1. Rb3SbS3 [P213]: r2SCAN meta-GGA bulk modulus K 16 GPa
2. claudetite II (diarsenic trioxide): r²SCAN+U bulk modulus K 15 GPa [expt.: bulk modulus = 21 GPa (synchrotron powder diffraction in helium to 30 GPa)]
3. cesium mercury manganese chloride Cs3Hg2MnCl9 [P-3m1, #164]: r²SCAN+rVV10 bulk modulus K 38 GPa
4. copper magnesium indium sulfide Cu2MgIn2S5 [C222, #21]: r2SCAN meta-GGA bulk modulus K 70 GPa
5. intermetallic NbMn2 [P63/mmc, #194], treated as non-magnetic: r2SCAN meta-GGA bulk modulus K 264 GPa
6. intermetallic PrMg2Cu9 [P63/mmc, #194]: r2SCAN meta-GGA bulk modulus K 108 GPa
7. Cd2Ge2SbP3 [C2, #5]: r²SCAN+rVV10 bulk modulus K 68 GPa
8. titanium vanadium oxide TiV2O6 [Cm, #8]: r²SCAN+U+rVV10 bulk modulus K 157 GPa
9. Mn5Si3O12 [C2/c]: r2SCAN meta-GGA bulk modulus K 153 GPa [expt.: Mn5Si3O12 (garnet, Ia-3d): bulk modulus = 151.6 GPa (single crystal, K0' = 6.4, high-pressure X-ray diffraction)]
10. Zr3TiN4 [Pm-3m]: r2SCAN meta-GGA bulk modulus K 260 GPa
11. magnesium cadmium zinc telluride MgCdZn2Te4 [I-42m, #121]: r2SCAN meta-GGA bulk modulus K 44 GPa
12. Ta4CN [P-3m1, #164]: r2SCAN meta-GGA bulk modulus K 281 GPa
13. magnesium rhodium germanide MgRh2Ge [Fm-3m, #225]: r²SCAN+rVV10 bulk modulus K 189 GPa
14. intermetallic Ni2In3 [P-3m1, #164]: r2SCAN meta-GGA bulk modulus K 110 GPa
15. rubidium cobalt iron fluoride Rb16CoFe15F48 [Fmmm, #69]: r²SCAN+U bulk modulus K 73 GPa
16. palladium indium arsenide Pd5InAs [P4/mmm, #123]: r2SCAN meta-GGA bulk modulus K 160 GPa
17. intermetallic Nd4RuAl [F-43m, #216]: r²SCAN+rVV10 bulk modulus K 60 GPa
18. chalcopyrite zinc tin diarsenide: r2SCAN meta-GGA bulk modulus K 62 GPa
19. intermetallic MgHg2 [I4/mmm, #139]: r2SCAN meta-GGA bulk modulus K 51 GPa
20. LuAcO3 [Pnma]: r2SCAN meta-GGA bulk modulus K 149 GPa
21. Ca4Ni3C3N2 [C2/m, #12]: r2SCAN meta-GGA bulk modulus K 84 GPa
22. CuSiSbTe [R3m, #160]: r²SCAN+rVV10 bulk modulus K 64 GPa
23. intermetallic W7Mo24Pt [Fm-3m, #225]: DFT (PBEsol) bulk modulus K 290 GPa
24. LaCu6Si2 [P4/mmm]: r2SCAN meta-GGA bulk modulus K 124 GPa
25. CdTiO3 [Pna21]: r²SCAN+rVV10 bulk modulus K 183 GPa [expt.: CdTiO3 (phase not stated): bulk modulus = 214 GPa]
26. Cu2InAlS4 [I-4]: r2SCAN meta-GGA bulk modulus K 80 GPa
27. intermetallic SrPd2Pt3 [P6/mmm, #191]: r2SCAN meta-GGA bulk modulus K 158 GPa
28. Li2Ga [Cmcm]: r²SCAN+rVV10 bulk modulus K 36 GPa
29. intermetallic ScRh2Sn2 [Pmmn, #59]: r2SCAN meta-GGA bulk modulus K 131 GPa
30. α-zinc metaphosphate: r²SCAN+rVV10 bulk modulus K 93 GPa
31. Hg8MoAs7P8 [P1, #1]: r2SCAN meta-GGA bulk modulus K 24 GPa
32. intermetallic CaRhGa6 [P4/mmm, #123]: r2SCAN meta-GGA bulk modulus K 81 GPa